At the optB88-vdW level, Nb1 Pt2 Se6 (space group P-3m1) (shear strain of +3.6% between the [1-100] and [0001] directions) shows a near-Fermi-level density of states (DOS, window half-width ≈ 0.2 eV) of 0.366 states/eV per atom. According to GGA-PBEsol, LaPdSb2 (space group P4/nmm) has a computed energy gap of 0.00 eV. At the B3LYP level, O4 Si1 Ti1 (space group F-43m) (at 5 GPa) shows a computed energy gap of 6.26 eV. At the HSE level, a freestanding sheet of Pt3 S1 Se5 (remark: doubtful) shows an ionization potential (IP) of 6.15 eV. According to rigid-ion Morse (force field), Mg6 O7 Zn1 (space group R-3m) (ε_[11-20] = +1%, uniaxial) has an average volume per atom of 9.5 Å³ per atom. According to GGA-PBEsol, Hf1 O4 Ti1 (space group P21) (biaxial ε∥ = -0.8%, (001) plane) has a computed direct band gap of 2.650 eV. According to GGA-PBEsol, a freestanding sheet of Hg1 S1 Se2 V1 (in the unit cell of HgPSe2S) has a computed direct band gap of 0.319 eV. In experiments on HgTe (F-43m), the volume is 33.70 Å³/atom (diffraction). According to GGA-PBEsol, cubic HgTe (space group F-43m) has an average volume per atom of 34.6 Å³ per atom. According to DFT-LDA, a freestanding sheet of Ge1 Se1 (εyy = +2%, other strain components zero, y in-plane and ⊥ shortest lattice vector) has an ionization potential (IP) of 4.55 eV. When unstrained LaCu2In (MnCu2Al type, Fm-3m) is measured, a = 6.845 Å. At the GGA-PBEsol level, L21 LaCu2In (ε_[111] = -1.5%, uniaxial) shows an a-axis lattice constant of 6.767 angstrom, a volumetric mass density of 8.167 g/cc, an average nearest-neighbor distance of 2.871 angstrom, a shortest In–neighbor distance in the first coordination shell of 2.853 angstrom, a longest center-to-vertex distance in the In coordination polyhedron of 2.956 angstrom and a mean transverse strain ε_trans of 0.559 %. According to GGA-PBEsol, Cl4 Na2 Ni1 (space group I41/amd) (alternating spin-up and spin-down (001) planes) (remark: doubtful) has a near-Fermi-level density of states (DOS, window half-width ≈ 0.4 eV) of 0.537 states/eV per atom. At the HSE06@PBE level, buetschliite (K2CaC2O6) (ε_[1-100] = +1.5%, uniaxial) shows a computed energy gap of 6.42 eV. At the GGA-PBEsol level, O6 Sr2 Ti1 V1 (space group P4/mmm) (shear strain of +2.25% between the [100] and [001] directions) shows a near-Fermi-level density of states (DOS, window half-width ≈ 0.2 eV) of 0.258 states/eV per atom, a degree of spin polarisation around EF of 34.86 %, a largest local magnetic moment (spin contribution) of 0.498 μB, a strain-induced change in total energy of 2.101 meV per atom and a τ of 2.601 GPa. At the PBE+D3(BJ) level, Li2TiWF12 (space group R-3m) (-3% biaxial strain in the (0001) plane) shows an average volume per atom of 15.2 Å³ per atom. At the PET-OMat-S (machine-learned potential) level, TaVS8 (space group P422) shows an average volume per atom of 17.9 Å³ per atom. According to GGA-PBE, zinc-blende HfC (space group F-43m) (ε_[001] = -1.5%, uniaxial) has an average volume per atom of 16.1 Å³ per atom. According to GGA-PBE, Zn4Se2STe (space group Pm) (-0.75% biaxial strain in the (010) plane) has a hole effective mass (harmonic mean over directions) of 0.254 m_e. According to GGA-PBEsol, HfTiN2 (space group P4/mmm) (-0.5% biaxial strain in the (100) plane) has an average volume per atom of 10.4 Å³ per atom. In experiments on AuAgTe4 (P2/c), the highest zone-centre phonon is 158 cm⁻¹ (300 K, polarized Raman). At the GGA-PBEsol level, sylvanite (AuAgTe4) (remark: without LO-TO splitting) shows a highest-frequency Γ mode without LO–TO splitting of 169 1/cm. At the GGA-PBEsol level, O4 Ta1 Ti1 (space group Cmc21) shows a magnetic moment of 0.17 μB/atom. According to GGA-PBEsol, O8 Si1 Sn2 Zr1 (space group P3m1) has a me* of 0.74 m_e. When unstrained InSb (zinc blende, F-43m) is measured, the highest zone-centre phonon is 180 cm⁻¹ (Raman spectroscopy). According to PBE+D4, zinc-blende InSb (space group F-43m) (+2% biaxial strain in the (111) plane, other dimensions held) (remark: without LO-TO splitting) has a highest-frequency Γ mode without LO–TO splitting of 169 1/cm. In experiments on Cu2O (Pn-3m), the bulk modulus is 105 GPa. At the MACE-MPA-0 (machine-learned potential) level, Cu2O (space group Pn-3m) shows a bulk modulus of 115 GPa. According to GGA-PBEsol, PtAg4 (space group Im-3m) (on the lattice of PtHg4) has a computed energy gap of 0.00 eV.